{"compound": "AlB2-type NbB2", "space_group": "P6/mmm", "method": "HISS", "calculated bandgap energy [eV]": 0.0, "experiment": "band gap 0 eV (a metal, no gap)"}